First-principles data

Task: estimate the Stillinger-Weber (force field) result for trigonal HgS2Zn in P3m1, #156.
Answer: compression modulus 87 GPa

Q: What does PBE give for triclinic GeS3SeSn in P1, #1 (-1.5% uniaxial strain along [001], other dimensions held)?
A: The calculated VBM–CBM gap is 1.76 eV.

As measured, PtGe (Pnma) has a = 5.732, b = 3.701, c = 6.088 Å (diffraction, on the paper's own axes).
Q: What does PBE give for MnP-type PtGe in Pnma (-1% uniaxial strain along [010])?
A: The unit-cell edge length a is 5.854 Å, the unit cell dimension b is 3.706 Å, the c-axis lattice parameter is 6.207 Å, the ρ is 13.21 g/cm³, the ⟨d_NN⟩ is 2.514 Å and the min. Pt–1NN distance is 2.514 Å.

Task: estimate the PBE result for cubic NNb in Fm-3m, #225.
Answer: electronic DOS in a window of about ±0.2 eV centered on the Fermi energy 0.480 states/eV per atom and mean magnitude of the group velocity on the Fermi surface 8.396 10⁵ m/s

Q: What does MACE-MPA-0 (machine-learned potential) give for K3RbSeTe4 in Ima2?
A: The maximum zone-centre vibrational frequency of the computational cell is 146.0 cm^-1 and the relative energy vs. R3m ordering is -1.377 meV per atom.

Task: estimate the r2SCAN+D3(BJ) result for monoclinic Ga8S3Se5 in Cm, #8 (-3.6% biaxial strain in the (100) plane).
Answer: average of the two in-plane principal stresses (tension taken as positive) -5.580 GPa

Q: What does SevenNet-l3i5 (machine-learned potential) give for orthorhombic LuO4Ta in Cmmm, #65?
A: The lowest q = 0 optical phonon frequency ν_opt (minus sign if imaginary) is -92.26 cm^-1.

Q: What does LDA+U give for orthorhombic Ag3InO2 in Cmme, #67?
A: The electronic DOS in a window of about ±0.4 eV centered on the Fermi energy is 0.151 states/eV per atom.

Task: estimate the PBEsol result for trigonal C2InNb in P3m1, #156 (P3m1 order with 25% unlike pairs).
Answer: ρ 6.471 g/cm³, ⟨d_NN⟩ 2.096 Å, unit-cell edge length a 3.624 Å and c-axis lattice parameter 20.92 Å

Task: estimate the PBE+U result for tetragonal B12EuLa in P4/mmm, #123.
Answer: unit-cell edge length a 4.165 Å and c-axis lattice parameter 8.335 Å

Q: What does PBE give for hexagonal Fe4MnTa in P-6m2, #187?
A: The ΔE_f is -0.09 eV/atom.

Q: What does r²SCAN give for Zr4HfSe10 in Immm?
A: The ΔE_f is -1.19 eV/atom.

Task: estimate the PET-OMat-S (machine-learned potential) result for Ta2Nb3P5 in P-6m2.
Answer: compression modulus 191 GPa

Q: What does SevenNet-l3i5 (machine-learned potential) give for orthorhombic GePt4Si in Pmc2_1, #26?
A: The ΔE_f is -0.50 eV/atom.

Q: What does PBE give for TiNbAlC in P-6m2 (remark: doubtful: it includes the strain energy of another functional's geometry)?
A: The ΔE_f is -0.67 eV/atom.

Q: What does PBE give for tetragonal In3PSb2 in I-4m2, #119 (+1.5% biaxial strain in the (001) plane, other dimensions held)?
A: The lowest q = 0 optical phonon frequency ν_opt (minus sign if imaginary) is 38.08 cm^-1.

Q: What does SevenNet-0 (machine-learned potential) give for hexagonal Ge3La2Ni4Zn3 in P6/mmm, #191 (+1.2% biaxial strain in the (0001) plane)?
A: The strain energy is 2.110 meV per atom and the average of the two in-plane principal stresses (tension taken as positive) is 1.625 GPa.

Task: estimate the AM05 result for hexagonal Au3Sn in P-6m2, #187 (at 2.5 GPa).
Answer: electronic DOS in a window of about ±0.2 eV centered on the Fermi energy 0.313 states/eV per atom and mean magnitude of the group velocity on the Fermi surface 11.39 10⁵ m/s

Q: What does PBE+U give for orthorhombic Ni2O5Pr2 in Pbam, #55?
A: The ΔE_f is -2.52 eV/atom.

Task: estimate the HSE06 result for hexagonal AlIn2N3 in P6_3mc, #186.
Answer: calculated smallest valence-to-conduction band gap at the same k-point 1.400 eV

Task: estimate the r²SCAN result for tetragonal Pb2SSe in P4/mmm, #123 (remark: doubtful: it includes the strain energy of another functional's geometry).
Answer: ΔE_f -0.66 eV/atom

Task: estimate the WC result for NiAs-type BiNi.
Answer: electronic DOS in a window of about ±0.2 eV centered on the Fermi energy 0.658 states/eV per atom and mean magnitude of the group velocity on the Fermi surface 5.899 10⁵ m/s

Q: What does PBE give for Cd2Zn in P63/mmc (at 6 GPa)?
A: The mean atomic volume is 18.7 A^3/atom.

Task: estimate the PBE result for CoNiSi4 in R-3m (-1.6% biaxial strain in the (0001) plane).
Answer: calculated VBM–CBM gap 0.00 eV